Computed values

Al$_{2}$BAs$_{3}$ in Imm2, under +1.5% shear between [001] and [100]; GW (G0W0 from r²SCAN); calculated band gap E$_{g}$: 1.5 eV
FePdSb in P4/nmm; PBEsol (remark: doubtful: two programs disagree under PBEsol); reflectivity R(λ = 589 nm): 51.04 %; refractive index at a wavelength of 589 nm: 2.739; extinction coefficient at 589 nm: 2.897
MgFe$_{2}$B$_{2}$ in I4/mmm; PBEsol (remark: not the ground state); ΔE$_{f}$: -0.2 eV atom⁻¹
Ti$_{3}$SnO$_{8}$ in P2, ε_[100] = +0.75%, uniaxial; r2SCAN; a-axis lattice constant: 4.639 angstrom; cell length b: 5.576 angstrom; lattice constant c: 4.971 angstrom; density: 5.040 g cm⁻³; nearest-neighbor distance averaged over all atoms: 1.907 angstrom; minimum first-shell coordination distance d$_{min}$ of Ti: 1.863 angstrom
Co$_{9}$AgCu$_{2}$ in P-1, 50% unlike-species pairs, P-1 ordering; MACE-MPA-0 (machine-learned potential); energy relative to the C2/m ordering: 0.350 meV/atom
Kr in Fm-3m, P = 8 GPa; MS1; calculated band gap E$_{g}$: 9.1 eV [observed: Kr (solid, Fm-3m) at ambient pressure: band gap = 11.7 eV (20 K, optical absorption)]
K2Li2HfS4 in C2/m; HSE06 (remark: doubtful); m$_{h}$* (harmonic average over directions): 0.722 m_0
C$_{6}$H$_{18}$Cr$_{2}$N$_{12}$ in R-3, P = 1 GPa; rVV10; largest local magnetic moment (spin contribution): 2.654 μ_B
C₅H₅ClIAs in P2₁/m; rVV10 (remark: doubtful); m$_{h}$* (harmonic average over directions): 2.561 m_0
BaMg$_{2}$Cd$_{3}$ in P4/mmm; PBEsol; density of states within about 0.2 eV of the Fermi energy: 0.470 states/eV per atom; G$_{Hill}$: 22.21 GPa; Young's modulus (Voigt–Reuss–Hill average): 55.49 GPa; second-order elastic constant C$_{11}$: 48.61 GPa; second-order elastic constant C$_{12}$: 25.15 GPa; second-order elastic constant C$_{13}$: 29.31 GPa
CsK$_{5}$As$_{2}$ in P3m1, using the CsK$_{5}$P$_{2}$ cell parameters; revPBE0; calculated band gap E$_{g}$: 1.4 eV
PtPdCuGa in P4mm; r2SCAN; density: 13.02 g cm⁻³; nearest-neighbor distance averaged over all atoms: 2.621 angstrom; a-axis lattice constant: 2.876 angstrom; lattice constant c: 6.700 angstrom; Cu-site bond length averaged over the 12 nearest neighbours: 2.729 angstrom
CaPtGa$_{6}$ in P4/mmm, (001) biaxial strain, ε = +1%; PET-OMAD-S (machine-learned potential); average volume per atom: 19 Å^3/atom
Co$_{8}$InSiAl$_{6}$ in Fmmm; r2SCAN; magnetization M: 0.2 Bohr magnetons per atom
Al3B3N3SbP2 in P31m, +1.5% biaxial strain in the (0001) plane, other dimensions held; TASK; strong-absorption onset (α = 10 μm⁻¹): 3.224 eV; reflectivity R(λ = 589 nm): 23.45 %; refractive index at a wavelength of 589 nm: 2.876; extinction coefficient at 589 nm: 0.062; refractive index at a wavelength of 193 nm: 2.312; extinction coefficient at 193 nm: 1.545
Au$_{2}$CuIn in Pmmn; r²SCAN+SOC; density of states within about 0.2 eV of the Fermi energy: 0.299 states/eV per atom
C$_{10}$H$_{8}$N$_{2}$ in P2$_{1}$/c, ε_[001] = +2%, uniaxial; vdW-DF3-opt1; calculated band gap E$_{g}$: 3.2 eV
ZnSnBi$_{2}$ in Pmmn, ε_[001] = -1%, uniaxial; MACE-MPA-0 (machine-learned potential); average volume per atom: 28 Å^3/atom
Bi$_{3}$O$_{4}$Br in P4/mmm; vdW-DF3-opt2; average volume per atom: 18 Å^3/atom [observed: Bi3O4Br (Pnna): volume = 19.23 Å³/atom (diffraction)]
TiV3Te8 in R-3m, spins parallel; rVV10; average volume per atom: 27 Å^3/atom
Sr$_{2}$PtO$_{2}$F$_{2}$ in I4/mmm; SevenNet-l3i5 (machine-learned potential); lowest optical phonon frequency at Γ (imaginary shown as negative): -117.3 cm^-1
CuNiO$_{2}$ in C2/m, 120-degree spiral spin configuration; PBEsol; density of states within about 0.4 eV of the Fermi energy: 0.527 states/eV per atom; largest local magnetic moment (spin contribution): 1.034 μ_B; magnetic energy difference E − E(FM start): 44.28 meV per Ni atom
CSe$_{2}$ in P4$_{2}$/mnm; GW (G0W0 from HSE06); calculated band gap E$_{g}$: 4.3 eV
W$_{2}$VSnTe$_{8}$ in P3m1; rev-vdW-DF2; density of states within about 0.4 eV of the Fermi energy: 0.607 states/eV per atom; spin polarization around the Fermi energy: 6.21 %; largest local magnetic moment (spin contribution): 0.719 μ_B